With PET-OMAD-S (machine-learned potential), we obtain for NaCl-type LiBr (under 10 GPa pressure) a volume of 16.0 Å³/atom. In the lab, LiBr (Fm-3m) at ambient pressure shows a volume of 20.81 Å³/atom (diffraction).
With r2SCAN meta-GGA, we obtain for Ba3Al2In2 (space group Immm) a volume of 37.3 Å³/atom.
Calculations on perovskite KMgF3 with LAK yield a volume of 12.4 Å³/atom. When it is measured, the volume is 12.70 Å³/atom (diffraction).
With rev-vdW-DF2, we obtain for Mo3HfS8 (space group P-6m2) a volume of 18.8 Å³/atom.
With MACE-MPA-0 (machine-learned potential), we obtain for Cd4SSe3 (space group Pmmm) a volume of 23.0 Å³/atom.
With GFN1-xTB (tight binding), we obtain for AlIn3N4 (space group Cm) (-1.5% (010) biaxial strain) a volume of 15.8 Å³/atom.
With DFT (PBEsol), we obtain for InBi (space group P4/nmm) a volume of 29.3 Å³/atom. Measurements on InBi (P4/nmm) find a volume of 29.88 Å³/atom (diffraction).
Calculations on AgAuS (space group Fddd) (-1.2% (001) biaxial strain) with PET-OMat-S (machine-learned potential) yield a volume of 21.5 Å³/atom.
Calculations on Al2PAs (space group P3m1) (+2% [0001] uniaxial strain) with PET-OMAD-S (machine-learned potential) yield a volume of 21.9 Å³/atom.
Calculations on TmNiP (space group P6_3/mmc) with DFT (PBE) yield a volume of 16.4 Å³/atom.
Calculations on MoSTe (space group R3m) (+1% [1-100] uniaxial strain) with rVV10 yield a volume of 22.1 Å³/atom.
With PET-OMat-S (machine-learned potential), we obtain for Hf2TiCrN4 (space group P2/m) (+1% (100) biaxial strain) a volume of 10.6 Å³/atom.